With r²SCAN+U, we obtain for a Mn₃SrO₄(221) slab [P4̄3m, cubic] (remark: may be polar) a surface energy σ of 0.95 J/m².
Calculations on MnLaSi₂ [Cmcm, orthorhombic] with r2SCAN yield a net spin moment of 0.00 μB per atom. As measured, it has a net moment of 0.45 μB/atom (extrapolated to infinite field, at 4.2 K, by magnetic measurements, on a polycrystal).
With r²SCAN+U, we obtain for Y2Cu9O12 [P42/mmc] a calculated electronic band gap of 0.83 eV.
With r²SCAN+rVV10, we obtain for the (110) surface of Bi2FeMoO7 [Cc] (remark: may be polar) a surface energy σ of 0.80 J/m².
Calculations on Y2In3N5 [P63/mmc] with r2SCAN yield a net spin moment of 0.00 μB per atom.
With r2SCAN, we obtain for Fe2Ni2Ir [Pmma] a ΔEf of -0.08 eV atom⁻¹.
With r2SCAN, we obtain for HfMn₃SrN₅ [Cmcm, orthorhombic] an energetic preference for ferromagnetism over the lowest-lying alternative ordering of -169.9 meV per magnetic atom.
With r2SCAN, we obtain for YMn₂CmO₃Se₂ [C222, orthorhombic] an energy lowering from the most stable collinear to a non-collinear spin structure of 0.0 meV per magnetic atom, a frozen-geometry noncollinear (NCL) energy gain of 0.0 meV per magnetic atom, a stabilisation energy of non-coplanar magnetic order with respect to the lowest-energy planar or collinear order of 0.0 meV per magnetic atom, a stabilisation energy of the lowest-energy order found (collinear or non-collinear) with respect to the candidate's own magnetic order of 0.0 meV per magnetic atom, a resultant moment per magnetic site with spin orientations relaxed of 0.00 μB and a μ₀M (noncollinearity allowed) of 0.00 T.